First-principles data

According to HLE16, hexagonal Ba₃LaRu₂O₉ (#194) has a maximum local spin moment of 1.886 μ_B. Experimentally, it has an ordered moment of 1.3 μB (for Ru, at 1.5 K, by neutron powder diffraction, on a polycrystal).

According to PBEsol, the (001) surface plane of B-tantalum(V) oxide (8.0 Å slab) has an electron affinity χ of 5.41 eV. Experiment gives Ta2O5 (phase not stated) an electron affinity of 3.3 eV.

At the HSE06 level, rhombohedral RhCoPt₂ (#166) (remark: doubtful: the cells may be in different spin or electronic states, so their differences needn't come from the stated change) shows a degree of spin polarisation around E_F of -12.11 %.

At the PBEsol level, the (001) surface plane of tetragonal TiNb (#129) (12.9 Å slab) shows a calculated bandgap energy of 0.00 eV.

At the r2SCAN level, monoclinic GaAl₂Sb₃ (#9) shows a mean atomic volume of 29.3 Å³/atom.

At the HSEsol+SOC level, a (112̄0)-cut slab of MgLa₂HfO₆ (thickness ≈ 11 Å, Se substituted for the outermost O) shows an electron affinity χ of 3.87 eV.

At the r2SCAN level, an Asᵢ[0] center in orthorhombic CrAsSe (#29) (calculated in a cell of 24 atoms) (remark: doubtful: the moment doesn't fit the electron count, so bands are partly filled on this k-mesh) shows a net μ_spin per cell of 21.42 μ_B and a maximum local spin moment of 3.031 μ_B.

According to PBEsol, Fe substituting for Rh in TaRhCu4 (F-43m) (1 in 4) has an energy of substitution of 1.52 eV.